Simulation summary

hybrid DFT (HSE06) predicts that Mg2RhAl3 (P63/mmc, No. 194) has an electronic DOS in a window of about ±0.4 eV centered on the Fermi energy of 0.314 states/eV per atom.
DFT (r2SCAN) gives Mg4InNbO8 (F-43m, No. 216) an average volume per atom of 11 Å³ per atom.
PET-OMAD-S (machine-learned potential) gives VIr2Rh (P4/mmm, No. 123) an elastic tensor component C44 of 240.7 GPa, a polycrystalline Poisson's ratio ν (Hill average) of 0.230, a speed of sound (longitudinal, polycrystalline) of 5.836 km/s, an isotropic aggregate V_S of 3.455 km/s and a Debye temperature (elastic) of 478.4 K.
HSE06+BSE predicts that BaSrMo2O8 (I-4m2, No. 119) has an E_b (lowest direct exciton) of 2.150 eV, an E_X (lowest bright state) of 3.654 eV and a refractive index at 589 nm including excitonic effects of 1.858.
TASK predicts that Ga2Al3O8 (C2/m, No. 12) (biaxial ε_∥ = -2%, (010) plane) has an electronic DOS in a window of about ±0.4 eV centered on the Fermi energy of 0.352 states/eV per atom.
DD-r2SCANH gives NaIn3P2Te2 (P-4m2) (on the lattice of NaIn3P2Se2) a computed band gap of 1.9 eV.
vdW-DF-cx gives LaPdBi2 (P4/nmm, No. 129) an electronic DOS in a window of about ±0.2 eV centered on the Fermi energy of 0.657 states/eV per atom.
DFT (PBEsol) predicts that Cd4HgTe5 (I-4, No. 82) has a lowest optical phonon frequency at Γ (imaginary shown as negative) of 32.30 cm-1, a κ_l,avg (300 K) of 2.312 W/m·K, a phonon thermal conductivity perpendicular to the c-axis at 300 K of 2.356 W/m·K, a c-axis lattice thermal conductivity at 300 K of 2.225 W/m·K and a mean phonon thermal conductivity κ_ph at 300 K, excluding phonon-isotope scattering of 2.325 W/m·K.
rev-vdW-DF2 predicts that Pb3S2Se (C2/c, No. 15) has a computed band gap of 0.5 eV.
r2SCAN+D3(BJ) predicts that MoVS2Se2 (P3m1, No. 156) (4 GPa) (remark: without LO-TO splitting) has a top zone-centre optical mode of 447 cm-1.
r2SCAN+rVV10 predicts that YPd6Si (P4/mmm, No. 123) has an electronic DOS in a window of about ±0.2 eV centered on the Fermi energy of 0.367 states/eV per atom.
DFT (PBEsol) gives HfPt3B (Pm-3m, No. 221) (in the HfRh3B lattice) a lowest optical phonon frequency at Γ (imaginary shown as negative) of -124.1 cm-1.
DFT (r2SCAN) predicts that Au2In2SnSb (R3m, No. 160) has an average volume per atom of 25 Å³ per atom.
DFT (LDA) predicts that CrHfAs2 (P-3m1, No. 164) (biaxial ε_∥ = -2%, (0001) plane) has a computed band gap of 0.0 eV.
DFT (LDA) gives CdSnSTe (Cm, No. 8) a computed band gap of 1.0 eV.
DFT (PBEsol) predicts that Mo2Sn3Sb (Fmm2, No. 42) has an electronic DOS in a window of about ±0.2 eV centered on the Fermi energy of 0.503 states/eV per atom, a G_Hill of 81.34 GPa, a Young's modulus (Voigt–Reuss–Hill average) of 202.7 GPa, a polycrystalline Poisson's ratio ν (Hill average) of 0.246, a speed of sound (longitudinal, polycrystalline) of 5.139 km/s and an isotropic aggregate V_S of 2.982 km/s.
DFT (LDA) predicts that Ba2Cd2Au4LiZn (C222, No. 21) (remark: doubtful) has an electronic DOS in a window of about ±0.2 eV centered on the Fermi energy of 0.428 states/eV per atom.
MACE-MPA-0 (machine-learned potential) predicts that CaNiCN (P4/nmm, No. 129) has a G_Hill of 66.01 GPa, a Young's modulus (Voigt–Reuss–Hill average) of 169.0 GPa, an elastic tensor component C11 of 179.3 GPa, an elastic tensor component C12 of 120.6 GPa, an elastic tensor component C13 of 84.85 GPa and an elastic tensor component C33 of 212.6 GPa.
hybrid DFT (HSE06) predicts that MgAgBi (P4/nmm, No. 129) has an average volume per atom of 24 Å³ per atom.
DFT (r2SCAN) predicts that SrSnF6 (Fm-3m) has an average electron effective mass of 0.71 m0.
DFT (PBEsol) predicts that Zn3Al5 (R-3m, No. 166) has a bulk modulus of 84 GPa.
Stillinger-Weber (force field) gives 4H-ZnS (7.5 GPa) an average volume per atom of 19 Å³ per atom. Experiment gives ZnS (4-layer polytype, P63mc) at ambient pressure a volume of 19.81 Å³/atom (diffraction).
QSGW gives chalcopyrite ZnSiN2 a computed band gap of 5.4 eV.
DFT (r2SCAN) predicts that Sn6S5Se (P-3m1, No. 164) (in the Pb6S5Se lattice) has a mean distance to the closest neighbouring atom of 2.998 Å and an average distance from the Sn site to its 6 nearest neighbors of 3.004 Å.